{"formula": "K₂AgBiI₆", "sg": "No. 225", "xc": "PET-OMAD-S (machine-learned potential)", "atomic volume [Å³ per atom]": 41.9}
{"formula": "Pb₂ZrTiO₆", "sg": "No. 25", "xc": "DFT-PBE", "atomic volume [Å³ per atom]": 14.4}
{"formula": "LaLu₂TiO₆", "sg": "No. 156", "xc": "MACE-MPA-0 (machine-learned potential)", "atomic volume [Å³ per atom]": 13.0}
{"formula": "NaFeO2", "sg": "C2/m", "xc": "DFT-PBE", "atomic volume [Å³ per atom]": 10.9, "experimental value": "NaFeO2 (Pna21): volume 13.60 Å³/atom (diffraction)"}